Simulation summary

Q: What does HSEsol give for Ca2ZnH6 in P42/mnm?
A: The formation energy is -0.3 eV/atom.

Q: What does r²SCAN, against HSE06's band edges give for the point defect H_i in Hg2SnSiP4 in I-4?
A: The formation energy of interstitial H⁺ at the valence-band top is 0.45 eV.

Task: estimate the r2SCAN meta-GGA result for the (102) surface of SrZn3Te4 in I-42m.
Answer: ionization potential 5.8 eV

Q: What does r2SCAN meta-GGA give for NaCu3Zr2O6 in C2/m?
A: The volume is 14 Å³/atom.

Q: What does r2SCAN meta-GGA give for Ca3N4 in C2/m?
A: The largest atomic moment is 0.19 μB, the magnetisation is 0.00 T and the lead of parallel spins over the best other order is -9 meV per magnetic atom.

Task: estimate the r²SCAN+rVV10 result for monoclinic ferroelectric tin hexathiohypodiphosphate.
Answer: bulk modulus 22 GPa

Q: What does HSE06 hybrid DFT give for Mg2ThTe4 in Pnma?
A: The computed least direct gap is 0.74 eV and the computed band gap with spin-orbit coupling is 0.57 eV.

Q: What does r²SCAN+rVV10 give for TlRaBiTeO6 in F-43m?
A: The density is 9.25 g/cm³, the energy above competing phases is 26 meV/atom and the cohesive energy is 4.24 eV/atom.

Task: estimate the r²SCAN+U+rVV10 result for Cu(O2)2 in Pnnm.
Answer: bulk modulus 100 GPa

Task: estimate the r²SCAN+rVV10 result for MgHfBr6 in P-31c.
Answer: shear modulus 10 GPa and Young's modulus 25 GPa

Q: What does r²SCAN+rVV10 give for the (110) surface of Th4AgHg in I422?
A: The surface energy is 1.5 J/m2.

Q: What does the study of a defect (r²SCAN, against HSE06's band edges) give for the point defect N_S in NiAs-type magnesium monosulfide?
A: The defect's formation energy in mid-gap, under the growth that favours it is 1.18 eV.

Q: What does r2SCAN meta-GGA give for TiFe24Zn7 in Cm?
A: The volume is 12 Å³/atom.

Task: estimate the r2SCAN meta-GGA result for TaNb2Bi in I4/mmm.
Answer: density 10.77 g/cm³, energy above competing phases 47 meV/atom, cohesive energy 5.78 eV/atom and states at Fermi level 0.80 per eV per atom

Q: What does r2SCAN meta-GGA give for the (0001) surface of YHf2N3 in P-3m1?
A: The surface energy is 2.2 J/m2.

Task: estimate the r2SCAN meta-GGA result for SnV2O7 in P2_1.
Answer: formation energy -2.3 eV/atom

Q: What does r²SCAN+rVV10 give for ScBO in P-3m1?
A: The density is 3.34 g/cm³, the cohesive energy is 6.61 eV/atom and the states at Fermi level is 0.092 per eV per atom.

Task: estimate the HSE06 hybrid DFT result for delafossite CuGaO2 in R-3m.
Answer: computed band gap 2.4 eV
When it is measured, the band gap is 2.55 eV (powder, optical absorption).

Task: estimate the r2SCAN meta-GGA result for spinel MgRh2O4 in Fd-3m.
Answer: magnetic moment 0.0 μB/atom

Q: What does r²SCAN+rVV10 give for Li2V7Si4S16 in P1?
A: The density is 3.17 g/cm³, the energy above competing phases is 31 meV/atom and the cohesive energy is 4.78 eV/atom.

Q: What does r²SCAN+rVV10 give for RbLaSi2Te2O12 in P312?
A: The bulk modulus is 95 GPa.

Q: What does DD-r²SCANH give for MgB16N16 in P3m1?
A: The computed band gap is 2.6 eV.

Q: What does HSE06 hybrid DFT give for Li2SiTeSe2 in Cmc2_1?
A: The computed least direct gap is 2.97 eV and the computed band gap with spin-orbit coupling is 2.69 eV.

Q: What does r²SCAN+rVV10 give for the (010) surface of Zn3IO5F3 in Cmmm?
A: The semilocal ionisation energy is 8.20 eV and the semilocal electron affinity is 6.89 eV.